Calculated properties

- Cd6Si2As5I5 (space group C2, no. 5): r²SCAN+rVV10 net magnetization 0.00 μB/atom
- hexagonal GaTe (space group P63/mmc): the study of doping limits (r²SCAN+rVV10, against HSE06's band edges) p-type Fermi-level pinning energy above the valence-band maximum -1.08 eV
- Mn(AsF6)2 (manganese(II) hexafluoroarsenate) (space group P2_1, no. 4): r²SCAN+U+rVV10 bulk modulus B 21 GPa
- Co13Mn8As8 (space group I-4m2, no. 119), (101) surface: r²SCAN surface energy 1.57 J/m2
- MgLi6Te4 (space group Cmcm, no. 63), (110) surface, against: InP: r²SCAN+rVV10 (remark: from the mean of two faces 0.5 eV apart) E_vac − E_VBM (semilocal DFT) 5.05 eV, E_vac − E_CBM (semilocal DFT) 2.14 eV
- AlTaO4 (aluminum tantalate) (space group P-42_1m, no. 113): r²SCAN average volume per atom 10.3 Å3/atom; vs experimental value: AlTaO4 (C2/m): volume 11.73 Å³/atom (diffraction)
- TaMoS3 (space group P21/m): r²SCAN average volume per atom 17.3 Å3/atom
- ZnSiAs2 (zinc silicon arsenide) (space group P-4m2, no. 115), (100) surface: r²SCAN (remark: may be polar) surface energy 0.80 J/m2
- Mo2V2O11 (space group P2_1/c, no. 14): r²SCAN average volume per atom 13.4 Å3/atom
- WTaCN (space group Pmm2, no. 25): r²SCAN formation energy per atom -0.73 eV/atom
- Sc5GaS4 (space group I4/m): RPBE (remark: −0.84 eV on another face) nitrogen adsorption energy calculated with the RPBE functional -0.09 eV
- Er6MgGe2S14 (space group P3): r²SCAN average volume per atom 20.7 Å3/atom
- ScZn4Mg11S16 (space group I4/mmm, no. 139): PBEsol average volume per atom 17.2 Å3/atom
- Na2W2O7 (sodium ditungstate) (space group P2_1/c, no. 14): r²SCAN average volume per atom 13.6 Å3/atom; vs experimental value: Na2W2O7 (Cmce): volume 14.36 Å³/atom (diffraction)
- RhVO4 (rhodium vanadate) (space group I4_1md, no. 109): r²SCAN+U formation energy per atom -1.76 eV/atom
- Sn8Au7IrMg8 (space group F-43m, no. 216), (110) surface: RPBE hydrogen adsorption energy calculated with the RPBE functional -0.45 eV, sulfur adsorption energy calculated with the RPBE functional -1.00 eV, RPBE adsorption energy difference E_ads(H) − E_ads(S) 0.56 eV